Computed values

formula  space group  case  theory  remark  cell volume per atom [A^3/atom]  experimental value
Ir₂NiTa  I-4m2  -  DFT (PBEsol)  -  13.9  -
CsScO2  P63/mmc  -  DFT (PBEsol)  -  15.7  -
CdBeSe₂  Pmc2₁  -  PET-OMAD-S (machine-learned potential)  -  21.9  -
BaGa2SeSTe2  Ama2  -  r2SCAN meta-GGA  -  32.4  -
MoKCs₂F₆  Fm-3m  -  CHGNet 0.3.0 (machine-learned potential)  -  20.8  -
Cu₂RbFrTe₂  C2/m  -  DFT (PBEsol)  -  31.6  -
IrSF  P3m1  under 6 GPa pressure  vdW-DF-C09  -  13.7  -
Li₂NaS₉  Imm2  -  MACE-MPA-0 (machine-learned potential)  doubtful: it relaxed to a cell whose proportions differ from the given one's by over 8%  22.1  -
W₂GaCuO₆  R3  (0001) plane strained biaxially by -0.8%  HISS  -  10.3  -
MnEuSbF  Pmmn  under 4.5 GPa pressure  r2SCAN meta-GGA  -  19.8  MnEuSbF (P4/nmm) at ambient pressure: volume 21.93 Å³/atom (293 K, diffraction)
OsNbAs  F-43m  -  MACE-MPA-0 (machine-learned potential)  -  18.2  -
Ta₂HfN  P4/nmm  under 2 GPa pressure  DFT (PBEsol)  -  14.7  -
SnPb₃Ba₂S₆  C2  -  DFT (PBEsol)  -  27.5  -
Rb₂AsCl₅  I4mm  -  r2SCAN+D4  -  30.6  -
Sc4In3N7  R3m  -4.5% uniaxial strain along [0001]  DFT (PBEsol)  -  11.4  -
C₃BrN  P2₁/m  -  BEEF-vdW  -  22.1  -
Ti₂S  P-3m1  -  DFT (PBEsol)  -  15.7  Ti2S (Pnnm): volume 14.72 Å³/atom (diffraction)
Hf2PtSe3STe2  Cm  +3% biaxial strain in the (001) plane  SevenNet-l3i5+D3(BJ) (machine-learned potential)  -  25.1  -
pyrite-type SiO₂  -  -  DFT (PBEsol)  -  7.4  SiO2 (P3121): volume 12.62 Å³/atom (diffraction)
Ba₃AsCl₃  Pm-3m  -  PET-OMAD-S (machine-learned potential)  -  37.2  -
AuNa₄I₂Cl  P2/m  -  PBEsol+D3  -  26.7  -
Bi₄SeTe₅  R-3m  under uniaxial strain of -0.8% in the [1-100] direction  rVV10  -  34.9  -
AlBN₂  Pmc2₁  (100) plane strained biaxially by -2.4%  optPBE-vdW  -  7.9  -
AlGa₄BN₆  R3  under 8 GPa pressure  DFT-LDA  -  9.7  -